{"compound": "Sr2CaPt8Pd", "space_group": "C2/m", "system": "neutral Sr interstitial, 36-atom cell", "method": "PBEsol", "density of electronic states g(E) within roughly 0.4 eV on either side of the Fermi level [states/eV per atom]": 0.591}
{"compound": "MnFePd2Ni4", "space_group": "Pmm2", "method": "GAM", "density of electronic states g(E) within roughly 0.4 eV on either side of the Fermi level [states/eV per atom]": 0.744, "spin polarization near the Fermi level [%]": -56.16, "largest local magnetic moment (spin contribution) [μ_B]": 3.688}
{"compound": "Mg7Y3Ru", "space_group": "P63/mmc", "system": "Ni substituting for Ru, 1 in 4", "method": "vdW-DF2", "density of electronic states g(E) within roughly 0.4 eV on either side of the Fermi level [states/eV per atom]": 0.717}
{"compound": "Zr2MnIr2NiAl2", "space_group": "P-4m2", "system": "Mo-on-Zr substitution, site fraction 1/8", "method": "r²SCAN", "density of electronic states g(E) within roughly 0.4 eV on either side of the Fermi level [states/eV per atom]": 0.418}
{"compound": "Ti2Co", "space_group": "Fd-3m", "method": "LDA", "density of electronic states g(E) within roughly 0.4 eV on either side of the Fermi level [states/eV per atom]": 1.325}
{"compound": "WSe6ICl6", "space_group": "P-1", "method": "rVV10", "density of electronic states g(E) within roughly 0.4 eV on either side of the Fermi level [states/eV per atom]": 0.558}
{"compound": "Mg12In3Bi", "space_group": "P4/mmm", "system": "Zn-on-Mg substitution (site 1 of 5), site fraction 1/24", "method": "PBEsol", "remark": "doubtful", "density of electronic states g(E) within roughly 0.4 eV on either side of the Fermi level [states/eV per atom]": 0.380}
{"compound": "Sc2MoAl3", "space_group": "R-3m", "method": "HSEsol", "density of electronic states g(E) within roughly 0.4 eV on either side of the Fermi level [states/eV per atom]": 0.530}
{"compound": "VMoMnFeAl", "space_group": "R3m", "system": "neutral Mn-site vacancy, 35 atoms per supercell", "method": "PBEsol", "density of electronic states g(E) within roughly 0.4 eV on either side of the Fermi level [states/eV per atom]": 0.702}
{"compound": "MgSc4Ir2Cu", "space_group": "R-3m", "system": "neutral Sc-site vacancy (next to 1 Cu, 4 Ir, 3 Mg and 6 Sc), 32 atoms per supercell", "method": "r²SCAN", "density of electronic states g(E) within roughly 0.4 eV on either side of the Fermi level [states/eV per atom]": 0.636}
{"compound": "Mn5Os", "space_group": "P1", "method": "r²SCAN", "density of electronic states g(E) within roughly 0.4 eV on either side of the Fermi level [states/eV per atom]": 1.238}
{"compound": "WMoC", "space_group": "P-3m1", "system": "neutral W-site vacancy, 24 atoms per supercell", "method": "HISS", "density of electronic states g(E) within roughly 0.4 eV on either side of the Fermi level [states/eV per atom]": 0.368}
{"compound": "Pd3Cu13", "space_group": "Amm2", "system": "neutral Pd-site vacancy (next to 11 Cu and 1 Pd), 32 atoms per supercell", "method": "PBEsol", "density of electronic states g(E) within roughly 0.4 eV on either side of the Fermi level [states/eV per atom]": 0.323}
{"compound": "Ru7Ge2Si5", "space_group": "P4/mmm", "system": "Al-on-Si substitution (site 2 of 3), Al doping level: 10%", "method": "r²SCAN", "density of electronic states g(E) within roughly 0.4 eV on either side of the Fermi level [states/eV per atom]": 0.157}
{"compound": "HfNbSn2S8", "space_group": "P3m1", "method": "optB86b-vdW", "density of electronic states g(E) within roughly 0.4 eV on either side of the Fermi level [states/eV per atom]": 0.206}
{"compound": "Ca3Cu8Ga3", "space_group": "P-1", "system": "neutral Ca-site vacancy (4-fold site), 28 atoms per supercell", "method": "LDA", "density of electronic states g(E) within roughly 0.4 eV on either side of the Fermi level [states/eV per atom]": 0.421}
{"compound": "Ag5Al7", "space_group": "Pm", "system": "neutral Al-site vacancy (site 1 of 5), 24 atoms per supercell", "method": "optB88-vdW", "density of electronic states g(E) within roughly 0.4 eV on either side of the Fermi level [states/eV per atom]": 0.321}
{"compound": "Ta5CdSe12", "space_group": "Cm", "system": "pair arrangement: intermediate", "method": "rVV10", "density of electronic states g(E) within roughly 0.4 eV on either side of the Fermi level [states/eV per atom]": 0.533}
{"compound": "Y8CP3S4", "space_group": "R-3m", "system": "neutral S-site vacancy (site 1 of 2), 32 atoms per supercell", "method": "HSE06", "density of electronic states g(E) within roughly 0.4 eV on either side of the Fermi level [states/eV per atom]": 0.286}
{"compound": "NbNi2Al", "space_group": "P6_3/mmc", "system": "neutral Ni antisite on the Nb site, 32 atoms per supercell", "method": "r2SCAN+rVV10", "density of electronic states g(E) within roughly 0.4 eV on either side of the Fermi level [states/eV per atom]": 0.586}
{"compound": "ordered Sn0.125Ge0.5625Si0.3125", "space_group": "Cm", "method": "HSE06", "density of electronic states g(E) within roughly 0.4 eV on either side of the Fermi level [states/eV per atom]": 0.028}
{"compound": "Hf2Se3", "space_group": "Cc", "system": "P substituting for Se (site 3 of 6), 1 in 24", "method": "r²SCAN", "density of electronic states g(E) within roughly 0.4 eV on either side of the Fermi level [states/eV per atom]": 0.433}
{"compound": "Co2RhNi2Al5", "space_group": "Amm2", "method": "PBEsol", "density of electronic states g(E) within roughly 0.4 eV on either side of the Fermi level [states/eV per atom]": 0.489}
{"compound": "MnGa4", "space_group": "R-3m", "method": "r²SCAN", "density of electronic states g(E) within roughly 0.4 eV on either side of the Fermi level [states/eV per atom]": 0.246, "largest local magnetic moment (spin contribution) [μ_B]": 1.966, "lab value": "MnGa4 (cubic PtHg4 type, Im-3m): ordered moment = 0.8 μB (for Mn, 1.5 K, neutron powder diffraction)"}
{"compound": "D022 VAl3", "space_group": "I4/mmm", "method": "BEEF-vdW", "remark": "doubtful: the average over energy may be far from the value at the Fermi level itself, and can even change the other way", "density of electronic states g(E) within roughly 0.4 eV on either side of the Fermi level [states/eV per atom]": 0.289}
{"compound": "Ge8SiC", "space_group": "Imm2", "system": "neutral C-site vacancy, 50 atoms per supercell", "method": "HSE06", "density of electronic states g(E) within roughly 0.4 eV on either side of the Fermi level [states/eV per atom]": 0.123}
{"compound": "SrAg2Al5", "space_group": "Immm", "system": "Au-on-Ag substitution, site fraction 1/8", "method": "r²SCAN", "density of electronic states g(E) within roughly 0.4 eV on either side of the Fermi level [states/eV per atom]": 0.274}
{"compound": "Ir3PtAl4", "space_group": "P4/mmm", "system": "neutral H at an interstitial site, 32 atoms per supercell", "method": "vdW-DF2", "density of electronic states g(E) within roughly 0.4 eV on either side of the Fermi level [states/eV per atom]": 0.211}
{"compound": "Ta3Mo2Cr3N4", "space_group": "P4mm", "method": "r²SCAN", "density of electronic states g(E) within roughly 0.4 eV on either side of the Fermi level [states/eV per atom]": 0.309, "spin polarization near the Fermi level [%]": 5.58, "largest local magnetic moment (spin contribution) [μ_B]": 2.363}
{"compound": "Ag26Ge", "space_group": "Fm-3m", "method": "OFR2", "density of electronic states g(E) within roughly 0.4 eV on either side of the Fermi level [states/eV per atom]": 0.277}
{"compound": "Zr5Te6", "space_group": "P-3m1", "system": "Y-on-Zr substitution (site 1 of 4), site fraction 1/15", "method": "PBEsol", "density of electronic states g(E) within roughly 0.4 eV on either side of the Fermi level [states/eV per atom]": 0.612}
{"compound": "Y2RuNi", "space_group": "P4/mmm", "system": "Ca-on-Y substitution, site fraction 1/16", "method": "r²SCAN", "density of electronic states g(E) within roughly 0.4 eV on either side of the Fermi level [states/eV per atom]": 0.433}